r²SCAN+U predicts that MgMn₂PdO₆ [Cmmm, orthorhombic] has a V/N of 10.2 Å^3/atom. HSE06 hybrid DFT predicts that KLaO₂ [R3̄m, rhombohedral] has a calculated band gap of 5.24 eV. HSE06 hybrid DFT predicts that Cs₆Tl₂Pb₇ [P1, triclinic] has a calculated band gap of 0.94 eV. r²SCAN+rVV10 predicts that Na2Tl10O5Cl2 [P2/m] has an E_form of -0.94 eV atom⁻¹. r²SCAN+U predicts that Ni₄MnO₅ [C2/m, monoclinic] has a net spin moment of 0.00 Bohr magnetons per atom. HSEsol gives ordered Cs₀.₇₅Rb₀.₂₅Br [Pm3̄m, cubic] a V/N of 45.3 Å^3/atom. the learned potential PET-MAD, at its own relaxed structure and not DFT's gives PdRhSe₂Br₂ [C2/m, monoclinic] a MLIP-relaxed volume of 25.71 Å^3/atom, a MLIP formation energy (MLIP-relaxed structures) of -0.495 eV atom⁻¹ and an energy relative to competing phases from a machine-learning potential at its own optimized geometries of 15 meV per atom. DFT (PBEsol) gives nickel phosphorus triselenide [C2/m, monoclinic] a bandwidth W of the frontier d states of 1.31 eV, a maximum hopping amplitude t_max of the frontier d bands of 0.217 eV and a spread of the on-site energies of the frontier d orbitals of 0.01 eV. DFT (PBE) gives Ta₅MoB₄ [P4/m, tetragonal] a ρ_calc of 13.90 g cm⁻³, an energy relative to the most stable decomposition products of 0 meV per atom, an E_coh of 7.89 eV atom⁻¹ and a N(EF) of 0.28 per eV per atom. r²SCAN+rVV10 gives KHf2Te6 [Amm2] a net spin moment of 0.00 Bohr magnetons per atom. r2SCAN meta-GGA gives BeSiO3 [R-3m] a ρ_calc of 2.68 g cm⁻³ and an E_coh of 6.36 eV atom⁻¹. DD-r²SCANH with spin-orbit coupling predicts that rhodium sesquioxide(II) has a difference between the lowest direct and fundamental band gaps (E_dir − Eg) in DD-r2SCANH of 0.00 eV. r2SCAN meta-GGA predicts that ordered Ba₀.₅Sr₀.₅SiO₃ [C2/c, monoclinic] has an E_form of -3.20 eV atom⁻¹. r²SCAN+rVV10 gives Eu₂OIF [Cmme, orthorhombic] a ρ_calc of 6.85 g cm⁻³, an energy relative to the most stable decomposition products of 5 meV per atom, an E_coh of 5.08 eV atom⁻¹ and a N(EF) of 0.31 per eV per atom. r²SCAN+rVV10 gives CuTeCl [Pm] a ρ_calc of 4.97 g cm⁻³, an energy relative to the most stable decomposition products of 63 meV per atom, an E_coh of 3.05 eV atom⁻¹ and a N(EF) of 0.25 per eV per atom. r2SCAN meta-GGA predicts that SrYNiGe₃ [Cmmm, orthorhombic] has a ρ_calc of 5.87 g cm⁻³, an E_coh of 4.41 eV atom⁻¹ and a N(EF) of 0.349 per eV per atom. DFT (PBE) predicts that Ta₅Ga₃ [I4/mcm, tetragonal] has a net spin moment of 0.00 Bohr magnetons per atom. r2SCAN meta-GGA gives SrCaTc2O6 [Pmc21] a ρ_calc of 5.80 g cm⁻³, an energy relative to the most stable decomposition products of 12 meV per atom and an E_coh of 5.76 eV atom⁻¹. DFT (PBEsol) predicts that CsBaPaO₄ [I4mm, tetragonal] has a net spin moment of 0.00 Bohr magnetons per atom. r²SCAN+D4 predicts that (PH4)(HF2) [Cmme] has a net spin moment of 0.00 Bohr magnetons per atom. DFT (PBE) predicts that Mn₂Ge [P3̄m1, trigonal] has a calculated band gap of 0.00 eV. r2SCAN meta-GGA predicts that K10Cu3O7 [P1] has a largest atomic magnetic moment of 0.52 μB, a saturation magnetisation μ_0M_s of 0.03 T and a magnetic energy difference ΔE = E_other − EFM (lowest-energy other order) of 0.0 meV per magnetic atom. r2SCAN meta-GGA gives NaCu₂VO₄ [I4̄2m, tetragonal] (non-spin-polarized) a V/N of 12.1 Å^3/atom. DFT (PBE) gives defect chalcopyrite cadmium gallium telluride a V/N of 33.7 Å^3/atom. In experiments on it, the volume is 31.32 Å³/atom (diffraction).